Simulation summary

When Al1 Ga2 N3 (alloy, P63mc) is measured, the band gap is 4.09 eV (film, photoluminescence peak).
Task: estimate the GW (G₀W₀@PBE) result for Al1 Ga2 N3 in No. 186.
Answer: computed bandgap energy 3.59 eV

Experiment gives YInO3 (P63cm) a band gap of 3.8 eV (powder, diffuse reflectance edge).
Q: What does PBE give for yttrium indate in No. 155?
A: The computed bandgap energy is 2.54 eV.

Q: What does WC give for ordered In$_{0.2}$Ga$_{0.8}$P in No. 44?
A: The average electron effective mass is 0.08 m0.

Task: estimate the PBE result for ordered Sn$_{0.25}$Si$_{0.75}$O$_2$ in No. 160 (remark: doubtful).
Answer: hole effective mass m$_h$* harmonically averaged over directions 2.212 m0

Task: estimate the SevenNet-0 (machine-learned potential) result for Ge4 Ni2 Pd1 Ru1 in No. 6 (remark: without LO-TO splitting).
Answer: ω$_{max}$(Γ) 260 1/cm

Q: What does PBE give for ordered Mg$_{0.5}$Zn$_{0.5}$O in No. 8 (uniaxially strained by +4.5% along [001])?
A: The a-axis lattice constant is 10.61 Å, the lattice constant b is 6.490 Å, the c is 8.073 Å, the density ρ is 4.064 g/cm³, the avg. NN distance r$_{NN}$ is 1.998 Å and the distance from zinc to the closest atom in its first coordination shell is 2.008 Å.

Q: What does PBE give for Al1 In2 N3 in No. 36?
A: The computed direct band gap is 0.902 eV.

Task: estimate the PBE result for PbY2ZrO6 in R32.
Answer: average electron effective mass 0.95 m0

Task: estimate the PET-OMat-S (machine-learned potential) result for Au1 O7 Ru1 V2 in No. 5.
Answer: average volume per atom 13.4 A^3/atom

Q: What does PBEsol give for Al1 Ga1 O3 in No. 161 (uniaxially strained by -3% along [0001])?
A: The hole effective mass m$_h$* harmonically averaged over directions is 2.117 m0, the strain energy E$_s$ is 9.030 meV per atom and the uniaxial stress (tension positive) is -10.25 GPa.

Task: estimate the PBEsol result for Al6Se7 in P21/m.
Answer: average first-shell bond length around the Al site 2.685 Å

Task: estimate the WC result for Ag1 Bi2 in No. 139.
Answer: electronic DOS in a window of about ±0.2 eV centered on the Fermi energy 0.522 states/eV per atom and avg. Fermi velocity v$_F$ 9.252 10⁵ m/s